[rev-vdW-DF2] 2H-WTe2 (P63/mmc), +2.4% biaxial strain in the (0001) plane, other dimensions held (remark: doubtful): energy relative to the unstrained cell = 13.73 meV/atom
[PBEsol] La2NiTiO6 (Fm-3m) (remark: not the ground state): formation energy = -2.85 eV per atom
[LDA] hexagonal ordered Ge0.75Si0.25 (No. 187): formation energy = 0.03 eV per atom
[Tersoff (force field)] hexagonal-diamond Ge, +1% uniaxial strain along [11-20]: volume = 22.8 Å³ per atom [measured: unstrained Ge (Fd-3m): volume 22.64 Å³/atom (298 K, diffraction)]
[PBEsol] orthorhombic ordered Zr0.75Ti0.25O2 (No. 25): formation energy = -3.39 eV per atom
[PBEsol] ordered W0.5Mo0.5Te2, nanosheet: electron affinity = 3.67 eV
[PBE] w-BN (No. 186), +1.5% biaxial strain in the (0001) plane (remark: without LO-TO splitting): highest zone-center phonon frequency = 1092 cm⁻¹ [measured: unstrained BN (hexagonal, AA' stacking, P63/mmc): highest zone-centre phonon 1366 cm⁻¹ (Raman spectroscopy)]
[GFN1-xTB (tight binding)] trigonal Ga2AlAs3 (No. 156), +1% uniaxial strain along [11-20] (remark: without LO-TO splitting): highest zone-center phonon frequency = 327 cm⁻¹
[r²SCAN] MgIn2SnO6 (P-6m2) (remark: doubtful: it includes the strain energy of another functional's geometry): formation energy = -1.88 eV per atom
[MACE-MPA-0 (machine-learned potential)] rhombohedral AlGaCO (No. 160), at 20 GPa (remark: without LO-TO splitting): highest zone-center phonon frequency = 776 cm⁻¹
[r²SCAN] Cu2ZrP2 (P-3m1), +1.2% uniaxial strain along [0001]: computed band gap = 0.00 eV
[MACE-MPA-0 (machine-learned potential)] hexagonal PdS2 (No. 194) (remark: doubtful: it includes the strain energy of another functional's geometry): energy relative to the Pbca structure = 225.7 meV/atom
[GW (G0W0 from PBE)] trigonal ordered In0.25Ga0.75N (No. 156), -3% uniaxial strain along [0001]: computed band gap = 1.75 eV [measured: In0.25Ga0.75N (alloy, wurtzite, P63mc): band gap 2.71 eV (film, spectroscopic ellipsometry)]
[r²SCAN] monoclinic ordered Sn0.5Si0.5O2 (No. 7), +3% uniaxial strain along [010]: hole mass (harmonic mean over directions) = 4.991 m_e
[PBE+D3(BJ)] tetragonal LaOBiS2 (No. 129): lattice constant a = 4.019 Å, lattice constant c = 13.90 Å, density = 6.330 g/cm³, mean distance to the nearest neighbour = 2.519 Å [measured: a = 4.065, c = 13.861 Å (tetragonal layered, CeOBiS2 type, 300 K, synchrotron powder XRD)]
[PET-OMAD-S (machine-learned potential)] trigonal Cd3SSeTe (No. 156): volume = 28.9 Å³ per atom
[LAK] orthorhombic KScSn2O6 (No. 25) (remark: doubtful): hole mass (harmonic mean over directions) = 3.148 m_e
[PBEsol] rhombohedral CdSrNF (No. 160): formation energy = -1.35 eV per atom
[PBE] rhombohedral ordered Ge0.7Si0.3 (No. 160), -0.8% biaxial strain in the (10-10) plane: hole mass (harmonic mean over directions) = 0.077 m_e, energy relative to the unstrained cell = 1.518 meV/atom, mean in-plane stress, positive in tension = -1.308 GPa
[PBEsol] tetragonal Ti2RuAl3 (No. 119), -1.2% biaxial strain in the (001) plane: volume = 15.1 Å³ per atom
[PBE] orthorhombic tridymite (SiO2) (No. 20), +1% uniaxial strain along [010]: longest distance from Si to its first shell of neighbours = 1.626 Å, mean transverse strain = -0.087 %
[rSCAN] InGa3As4 (Cm), -0.8% biaxial strain in the (100) plane: energy relative to the unstrained cell = 1.579 meV/atom, mean in-plane stress, positive in tension = -1.295 GPa
[PBEsol] rutile-type VF2, +0.5% biaxial strain in the (001) plane (remark: without LO-TO splitting): highest zone-center phonon frequency = 464 cm⁻¹
[HSEsol] orthorhombic GaScAl2O6 (No. 51), Pmma order with 67% unlike pairs: computed band gap = 3.93 eV
[PBE] rhombohedral Pt4Pd (No. 166): formation energy = -0.02 eV per atom
[PBEsol] rhombohedral MnS (No. 166), +3% biaxial strain in the (10-10) plane: volume = 16.5 Å³ per atom [measured: unstrained MnS (F-43m): volume 21.95 Å³/atom (diffraction)]
[Tersoff (force field)] trigonal ordered Si0.5Ge0.5 (No. 164), -1.5% uniaxial strain along [0001] (remark: without LO-TO splitting): highest zone-center phonon frequency = 517 cm⁻¹ [measured: Si0.5Ge0.5 (diamond-type random alloy, Fd-3m): highest zone-centre phonon 490 cm⁻¹ (film, 300 K, Raman scattering)]
[LDA] trigonal Ti2Si3C5 (No. 156), +2.4% uniaxial strain along [1-100], other dimensions held (remark: doubtful): hole mass (harmonic mean over directions) = 0.696 m_e
[PBEsol] cubic TiC: density of states within about 0.2 eV of the Fermi level = 0.152 states/eV per atom, mean Fermi velocity = 5.622 10⁵ m/s
[WC] trigonal RbNaCO3 (No. 156), -1% uniaxial strain along [0001]: computed smallest direct gap = 3.159 eV
[PBE] orthorhombic Hf4ZrC2N3 (No. 44), -1.5% biaxial strain in the (001) plane: longest distance from N to its first shell of neighbours = 2.331 Å, strain normal to the (001) plane = 0.908 %
[LDA] ReSSe, sheet (remark: doubtful: it includes the strain energy of another functional's geometry): formation energy = -0.33 eV per atom